Calculated properties

rev-vdW-DF2 gives PdTe2 (Pa-3, no. 205) a volumetric mass density of 8.182 g cm⁻³, an average nearest-neighbour interatomic distance of 2.744 angstrom, a lattice parameter along the a axis of 6.646 angstrom and an average distance from the Te site to its 3 nearest neighbors of 2.744 angstrom. As measured, PdTe2 (Cd(OH)2 (C6) type, P-3m1) has a density of 8.33 g/cm³ (single crystal, pycnometry). PET-OMat-S (machine-learned potential) predicts that Ru4GeSi3 (R3, no. 146) has a lowest Γ-point phonon frequency excluding acoustic modes (imaginary reported as negative) of 135.8 cm⁻¹. DFT-PBEsol gives a 2D sheet of GeSe2 (remark: without LO-TO splitting) a highest-frequency Γ mode without LO–TO splitting of 285 cm⁻¹. DFT-PBE gives Cd3SSe2 (I-4m2, no. 119) an electron band mass of 0.08 m_e. DFT (LDA) gives NaFe2As2 (I4/mmm) an average DOS within approximately ±0.2 eV of the Fermi level of 0.787 states/eV per atom, an electron spin polarization in an energy window around EF of -28.76 % and a highest spin moment of any atom of 1.602 μB. DFT-r2SCAN predicts that PdNiGeSi (Pmn21, no. 31) (+1% (100) biaxial strain) has a calculated bandgap of 0.0 eV. DFT-PBEsol gives TiV2RuO6 (R3, no. 146) an average DOS within approximately ±0.2 eV of the Fermi level of 0.482 states/eV per atom, an electron spin polarization in an energy window around EF of 72.32 % and a highest spin moment of any atom of 1.661 μB. EAM (force field) gives WMo (Cmmm) (-2% biaxial strain in the (010) plane) (remark: without LO-TO splitting) a highest-frequency Γ mode without LO–TO splitting of 289 cm⁻¹. PET-OMat-S (machine-learned potential) predicts that ScFeRh (Imma, no. 74) (remark: without LO-TO splitting) has a highest-frequency Γ mode without LO–TO splitting of 314 cm⁻¹. DFT-r2SCAN predicts that ZnMgSSe (P3m1, no. 156) (pressurized to 1.5 GPa) has a mean atomic volume of 22 Å3/atom. DFT-PBEsol gives LaScAl2O6 (I-42m) an electron band mass of 1.28 m_e. DFT-PBE gives Y2OTe2 (P-6m2) a Debye temperature ΘD from the average sound velocity of 218.8 K. DFT (LDA) gives InGaAl2O6 (Cm) (+3% biaxial strain in the (010) plane) an electron band mass of 0.28 m_e. DFT-HSE06 gives MgCdPI (P3m1, no. 156) a calculated bandgap of 1.2 eV. DFT (LDA) predicts that Cr3MnS4 (P2/m, no. 10) (remark: not the ground state) has a magnetic moment of 1.1 μB/atom. SevenNet-0 (machine-learned potential) gives CuFeSe2 (P-42m, no. 111) (-1.5% (001) biaxial strain) a mean atomic volume of 20 Å3/atom. Experiment gives unstrained CuFeSe2 (P-42c) a volume of 21.12 Å³/atom (diffraction).